Computed values

| formula | space group | system | measured | theory | remark | result |
|---|---|---|---|---|---|---|
| carbon (C) | #227 | uniaxial [001] strain of -2% | unstrained C (diamond, Fd-3m): smallest direct gap 7.2 eV (298 K) | GW (G0W0@PBEsol) | - | computed smallest direct gap 6.941 eV |
| CoNiBr4 | - | sheet | - | HSE03 | - | computed energy gap 2.7 eV |
| anatase titanium dioxide | #141 | -1% biaxial strain parallel to (001) | unstrained TiO2 (anatase, I41/amd): a = 3.78, c = 9.51 Å (300 K), density 3.9 g/cm³ (specific gravity) | DFT-PBEsol | - | a-axis lattice constant 3.741 Å; lattice constant c 9.716 Å; calculated density 3.901 g cm⁻³; mean NN distance 1.920 Å; minimum distance from Ti to its nearest neighbors 1.920 Å; maximum first-shell bond length around titanium 1.998 Å |
| PdNi5 | P-6m2 | - | - | EAM (force field) | without LO-TO splitting | highest-frequency Γ mode without LO–TO splitting 297 cm-1 |